cubic LaCuO3, initialized in the P4/mmm phase
functional: DFT-LDA
N(E) within ~0.2 eV of EF: 0.229 states/eV per atom

LaIrSi3 (space group I4mm, no. 107)
functional: RPBE
N(E) within ~0.2 eV of EF: 0.330 states/eV per atom

Ba2FeWO6 (space group Fm-3m), +2% biaxial strain in the (001) plane
functional: GGA-PBEsol
N(E) within ~0.2 eV of EF: 0.256 states/eV per atom
spin polarization near the Fermi level: -100 %
largest local magnetic moment (spin contribution): 3.646 μ_B
elastic strain energy: 6.082 meV/atom
average in-plane stress (tensile positive): 3.730 GPa
lab value: unstrained Ba2FeWO6 (I4/m): ordered moment 3.49 μB (for Fe, 10 K, neutron powder diffraction)

CoNiSi (space group P3m1, no. 156)
functional: GGA-PBEsol
N(E) within ~0.2 eV of EF: 0.721 states/eV per atom

GeHfCSn (space group R3m)
functional: r²SCAN
N(E) within ~0.2 eV of EF: 0.351 states/eV per atom
average vF: 7.573 10⁵ m/s

TaSi2 (space group P6/mmm)
functional: GGA-PBEsol
remark: doubtful
N(E) within ~0.2 eV of EF: 0.396 states/eV per atom
average vF: 9.070 10⁵ m/s

TiTa2NbC4 (space group C2/m, no. 12)
functional: r²SCAN
N(E) within ~0.2 eV of EF: 0.311 states/eV per atom

Nb2SSeTe2 (space group P3m1, no. 156)
functional: DFT-LDA
N(E) within ~0.2 eV of EF: 1.067 states/eV per atom

Mo (molybdenum), at 6 GPa
functional: GGA-PBE
N(E) within ~0.2 eV of EF: 0.624 states/eV per atom
average vF: 7.994 10⁵ m/s

RhCo (space group R-3m), +2% uniaxial strain along [1-100]
functional: PW91
N(E) within ~0.2 eV of EF: 1.468 states/eV per atom
average vF: 3.618 10⁵ m/s
spin polarization near the Fermi level: -24.78 %
largest local magnetic moment (spin contribution): 1.790 μ_B

Ti2PdNiSi4 (space group Pm, no. 6), at 3 GPa
functional: GGA-PBE
N(E) within ~0.2 eV of EF: 0.437 states/eV per atom

MnCoTe2 (space group Pmma, no. 51), (001) plane strained biaxially by -1%
functional: AM05
N(E) within ~0.2 eV of EF: 0.880 states/eV per atom
spin polarization near the Fermi level: 0.01 %
largest local magnetic moment (spin contribution): 2.667 μ_B

TiS (titanium(II) sulfide) (space group F-43m, no. 216)
functional: GGA-PBE
N(E) within ~0.2 eV of EF: 1.357 states/eV per atom
average vF: 2.554 10⁵ m/s
spin polarization near the Fermi level: 46.86 %
largest local magnetic moment (spin contribution): 0.600 μ_B
relative energy vs. the R-3m polymorph: 388.1 meV/atom

MnTaP2 (space group P-3m1, no. 164)
functional: GGA-PBE
N(E) within ~0.2 eV of EF: 0.523 states/eV per atom
average vF: 3.333 10⁵ m/s
spin polarization near the Fermi level: -15.57 %
largest local magnetic moment (spin contribution): 2.075 μ_B

rock-salt tantalum mononitride
functional: vdW-DF-cx
N(E) within ~0.2 eV of EF: 0.407 states/eV per atom

HfZrBi2ICl, sheet
functional: r²SCAN
N(E) within ~0.2 eV of EF: 0.418 states/eV per atom